compound; space group; system; method; result; measured
C₂N₂S; Pbca; -; r2SCAN+D3(BJ); "lattice constant a 6.563 Å; lattice constant b 12.25 Å; lattice constant c 8.427 Å; density 1.649 g/cm³; mean distance to the nearest neighbour 1.264 Å"; a = 6.87, b = 12.84, c = 8.56 Å (diffraction, on the paper's own axes)
zinc-blende GaSb; -; -; r2SCAN; "lattice constant a 6.133 Å; density 5.514 g/cm³; mean distance to the nearest neighbour 2.656 Å; shortest distance from Ga to its first shell of neighbours 2.656 Å; longest distance from Ga to its first shell of neighbours 2.656 Å"; a = 6.095 Å (diamond-like), density 5.6137 g/cm³ (single crystal, 298 K)
Mo₅Ti₃; P4/mmm; -2.4% biaxial strain in the (110) plane; r2SCAN; "lattice constant a 3.153 Å; lattice constant c 12.40 Å; density 8.411 g/cm³; mean distance to the nearest neighbour 2.634 Å; shortest distance from Ti to its first shell of neighbours 2.648 Å; longest distance from Ti to its first shell of neighbours 3.153 Å"; -
Sn₈AuNi; C222; -; r2SCAN; "lattice constant a 6.442 Å; lattice constant b 11.56 Å; lattice constant c 6.472 Å; density 8.308 g/cm³; mean distance to the nearest neighbour 2.728 Å"; -
BaSrBi4O12; C2/m; +0.8% biaxial strain in the (001) plane; r2SCAN; "lattice constant a 12.56 Å; lattice constant b 9.791 Å; lattice constant c 5.571 Å; density 6.816 g/cm³; mean distance to the nearest neighbour 2.173 Å; shortest distance from Bi to its first shell of neighbours 2.108 Å"; -
Pt₆Pd₂Si; Immm; -1.5% uniaxial strain along [010]; r2SCAN; "lattice constant a 3.948 Å; lattice constant b 8.115 Å; lattice constant c 8.325 Å; density 17.57 g/cm³; mean distance to the nearest neighbour 2.668 Å; shortest distance from Si to its first shell of neighbours 2.656 Å"; -
Ru3ZnGe2; P4/mmm; at 9 GPa; r2SCAN; "lattice constant a 2.966 Å; lattice constant c 8.914 Å; density 10.88 g/cm³; mean distance to the nearest neighbour 2.536 Å; mean distance from the Ge site to its 8 nearest neighbours 2.550 Å"; -
Ti₅Sc₃N₈; R3̄m; -; r2SCAN; "lattice constant a 6.116 Å; lattice constant c 15.04 Å; density 4.973 g/cm³; mean distance to the nearest neighbour 2.145 Å"; -
Al₄AgCo₃; P4/mmm; at 1.5 GPa; r2SCAN; "lattice constant a 2.804 Å; lattice constant c 12.60 Å; density 6.582 g/cm³; mean distance to the nearest neighbour 2.480 Å; shortest distance from Co to its first shell of neighbours 2.428 Å; longest distance from Co to its first shell of neighbours 2.455 Å"; -
Pt₃Sn₂S₅Se₅; P3m1; -; r2SCAN+D3(BJ); "lattice constant a 3.675 Å; lattice constant c 27.98 Å; density 6.989 g/cm³; mean distance to the nearest neighbour 2.517 Å; shortest distance from S to its first shell of neighbours 2.428 Å; longest distance from S to its first shell of neighbours 2.583 Å"; -
VWMo₂Se₅Te₃; Pm; at 6 GPa; r2SCAN+D3(BJ); "lattice constant a 5.760 Å; lattice constant b 3.326 Å; lattice constant c 12.60 Å; density 8.282 g/cm³; mean distance to the nearest neighbour 2.526 Å; shortest distance from V to its first shell of neighbours 2.440 Å"; -
Pd₃Si₄; C2/m; -; r2SCAN; "lattice constant a 11.95 Å; lattice constant b 3.672 Å; lattice constant c 5.052 Å; density 6.495 g/cm³; mean distance to the nearest neighbour 2.438 Å; β of the conventional cell 95.57 °"; -
GaTa₂Si; P6₃/mmc; -; r2SCAN; "lattice constant a 3.545 Å; lattice constant c 12.80 Å; density 10.96 g/cm³; mean distance to the nearest neighbour 2.547 Å"; -
AgPtF₆; R3̄; started as R-3; r2SCAN; "lattice constant a 5.066 Å; lattice constant c 14.68 Å; density 6.365 g/cm³; mean distance to the nearest neighbour 1.977 Å; shortest distance from Pt to another atom 1.935 Å"; -
La4Ga2O; I4/mmm; -; r2SCAN; "lattice constant a 4.865 Å; lattice constant c 16.45 Å; density 6.065 g/cm³; mean distance to the nearest neighbour 2.763 Å"; -
Ni₂Zr₃HfGe₂Si₂; Cm; -; r2SCAN; "lattice constant a 9.836 Å; lattice constant b 3.900 Å; lattice constant c 9.593 Å; density 7.885 g/cm³; mean distance to the nearest neighbour 2.489 Å; β of the conventional cell 118.1 °"; -
Sb₂Se₂Te; R3̄m; -; HSE06+D3; "lattice constant a 4.089 Å; lattice constant c 29.71 Å; density 6.127 g/cm³; mean distance to the nearest neighbour 2.856 Å; shortest distance from Te to its first shell of neighbours 3.126 Å; longest distance from Te to its first shell of neighbours 3.126 Å"; a = 4.12, c = 29.5 Å (hexagonal, single crystal, approximate, end of single-phase solid solution range)
AlPtMg₂; P6₃/mmc; -; r2SCAN; "lattice constant a 4.368 Å; lattice constant c 8.562 Å; density 6.353 g/cm³; mean distance to the nearest neighbour 2.679 Å"; -
VNbCaO₆; Cm; -; r2SCAN; "lattice constant a 9.641 Å; lattice constant b 3.711 Å; lattice constant c 7.184 Å; density 3.973 g/cm³; mean distance to the nearest neighbour 1.854 Å; β of the conventional cell 114.4 °"; -
NaCrSe2; P-3m1; at 1.5 GPa; PBEsol; "lattice constant a 3.679 Å; lattice constant c 6.735 Å; density 4.900 g/cm³; mean distance to the nearest neighbour 2.619 Å; shortest distance from Na to its first shell of neighbours 2.931 Å; longest distance from Na to its first shell of neighbours 2.931 Å"; -
LaTaO4; Cmc21; -; r2SCAN; "lattice constant a 3.956 Å; lattice constant b 14.73 Å; lattice constant c 5.646 Å; density 7.749 g/cm³; mean distance to the nearest neighbour 2.024 Å; shortest distance from Ta to its first shell of neighbours 1.903 Å"; a = 3.935, b = 14.757, c = 5.633 Å (diffraction, on the paper's own axes)
TaTiBa₂O₆; Fm3̄m; -; r2SCAN; "lattice constant a 8.108 Å; density 7.471 g/cm³; mean distance to the nearest neighbour 2.191 Å; shortest distance from Ti to its first shell of neighbours 2.033 Å; longest distance from Ti to its first shell of neighbours 2.033 Å"; -
AgPdHf; I4mm; -; r2SCAN; "lattice constant a 3.466 Å; lattice constant c 8.740 Å; density 12.43 g/cm³; mean distance to the nearest neighbour 2.806 Å; shortest distance from Pd to its first shell of neighbours 2.789 Å; longest distance from Pd to its first shell of neighbours 3.039 Å"; -
PdPt₅V₄; P4/mmm; -; r2SCAN; "lattice constant a 2.698 Å; lattice constant c 19.52 Å; density 15.03 g/cm³; mean distance to the nearest neighbour 2.678 Å"; -
ZnTe; P6₄22; -; HSE06; "lattice constant a 4.312 Å; lattice constant c 9.725 Å; density 6.138 g/cm³; mean distance to the nearest neighbour 2.697 Å; shortest distance from Zn to its first shell of neighbours 2.697 Å; longest distance from Zn to its first shell of neighbours 2.697 Å"; ZnTe (zincblende, F-43m): density 5.72 g/cm³ (300 K)
AuCl₃; P2₁/c; -; r2SCAN+D3(BJ); "lattice constant a 6.473 Å; lattice constant b 10.94 Å; lattice constant c 6.365 Å; density 4.856 g/cm³; mean distance to the nearest neighbour 2.283 Å; β of the conventional cell 113.0 °"; a = 6.57, b = 11.04, c = 6.44 Å (X-ray cell quoted from Acta Cryst. 11, on the paper's own axes), density 4.7 g/cm³
W₄BC; P2/c; -1.5% biaxial strain in the (100) plane; r2SCAN; "lattice constant a 4.789 Å; lattice constant b 6.031 Å; lattice constant c 5.215 Å; density 16.72 g/cm³; mean distance to the nearest neighbour 2.111 Å; shortest distance from W to its first shell of neighbours 2.095 Å"; -
ZnMn₃Ca₄; Pmm2; at 3 GPa; r2SCAN; "lattice constant a 3.842 Å; lattice constant b 4.558 Å; lattice constant c 11.51 Å; density 3.218 g/cm³; mean distance to the nearest neighbour 2.894 Å; shortest distance from Zn to its first shell of neighbours 2.653 Å"; -
Sc2Si4O11; P-1; at 6 GPa; r2SCAN+D3(BJ); "lattice constant a 5.100 Å; lattice constant b 5.142 Å; lattice constant c 9.385 Å; density 2.866 g/cm³; mean distance to the nearest neighbour 1.652 Å; shortest distance from O to its first shell of neighbours 1.605 Å"; -
C₆H₂F₄O₂; P2₁/c; +1% biaxial strain in the (010) plane; r2SCAN+D3(BJ); "lattice constant a 6.609 Å; lattice constant b 4.652 Å; lattice constant c 10.07 Å; density 2.066 g/cm³; mean distance to the nearest neighbour 1.240 Å; shortest distance from F to its first shell of neighbours 1.338 Å"; -
IrCoGe₂; P2₁; -0.8% uniaxial strain along [001]; r2SCAN; "lattice constant a 4.798 Å; lattice constant b 4.812 Å; lattice constant c 4.780 Å; density 11.93 g/cm³; mean distance to the nearest neighbour 2.342 Å; shortest distance from Co to its first shell of neighbours 2.307 Å"; -
L12 Ni3Fe; Pm-3m; +3% biaxial strain in the (111) plane; r2SCAN; "lattice constant a 3.566 Å; density 8.504 g/cm³; mean distance to the nearest neighbour 2.483 Å; shortest distance from Ni to its first shell of neighbours 2.483 Å; longest distance from Ni to its first shell of neighbours 2.559 Å; strain normal to the (111) plane -1.617 %"; unstrained Ni3Fe (L1_2, Pm-3m): a = 3.54 Å